crystal & space group & case & experiment & method & remark & result \\
\hline
Al8As7Sb & Pm & -1% biaxial strain in the (001) plane & - & GFN1-xTB (tight binding) & - & volume 21.9 Å³/atom \\
Ca$_{2}$Au$_{2}$Pb & P4/mbm, #127 & +2% strain along [110], no Poisson relaxation & - & MACE-MPA-0 (machine-learned potential) & - & energy relative to the unstrained cell 2.198 meV/atom; uniaxial stress, positive in tension 1.334 GPa \\
Nb$_{3}$WO$_{8}$ & Cmmm, #65 & -2% biaxial strain parallel to (010) & - & DFT (PBEsol) & - & volume 11.1 Å³/atom \\
MgZnSn$_{2}$O$_{6}$ & R3, #146 & +2% biaxial strain parallel to (0001) & - & DFT (PBEsol) & - & strain normal to the (0001) plane -1.586 % \\
ZrHfN$_{2}$ & P4/mmm, #123 & - & - & PW91 & - & density of states within about 0.2 eV of the Fermi level 0.303 states/eV per atom; mean Fermi velocity 10.35 10⁵ m/s \\
alpha-trisilicon tetranitride & P31c, #159 & +2.4% biaxial strain parallel to (11-20) & Si3N4 (amorphous): electron mass = 0.5 m_e (film, approximate value) & GFN1-xTB (tight binding) & - & electron effective mass 0.91 m_e \\
t-tellurium & - & - & highest zone-centre phonon = 142 cm⁻¹ (crystalline tellurium, Raman scattering) & PW91 & without LO-TO splitting & highest zone-center phonon 127 cm-1 \\
Ti$_{2}$CS & P6$_{3}$/mmc, #194 & - & - & rSCAN & - & density of states within about 0.2 eV of the Fermi level 0.245 states/eV per atom \\
CsBa$_{2}$AsCl$_{2}$ & P-6m2, #187 & - & - & DFT (PBE) & doubtful & hole mass (harmonic mean over directions) 1.365 m_e \\
CuAu-ordered GaAlN2 & P-4m2 & - & - & MACE-MPA-0+D3(BJ) (machine-learned potential) & - & volume 10.9 Å³/atom \\
LiBaBi & P-62m, #189 & uniaxial strain ε = +1% along [0001] & - & PBE+D3 & - & theoretical band gap 0.50 eV \\
Sc$_{2}$ReO$_{5}$ & P4/n, #85 & at the lattice parameters of Y$_{2}$ReO$_{5}$ & - & DFT (PBE) & - & theoretical smallest direct gap 0.952 eV \\
ZrTiP2Cl2 & - & sheet, +0.5% biaxial strain in its plane & - & DFT (r2SCAN) & doubtful & electron affinity 5.67 eV \\
Pt$_{3}$SSe$_{5}$ & P3m1, #156 & uniaxial strain ε = -1% along [11-20] & - & PBE+D3(BJ) & - & mean transverse strain 0.404 % \\
CdZn$_{3}$Se$_{4}$ & Pmm2, #25 & +1.2% biaxial strain parallel to (100) & - & DFT (PBE) & - & volume 25.4 Å³/atom \\
Zr$_{3}$TiN$_{4}$ & P4/mmm, #123 & (001) plane strained biaxially by +1.5%, remaining dimensions unchanged & - & LAK & - & theoretical band gap 0.00 eV \\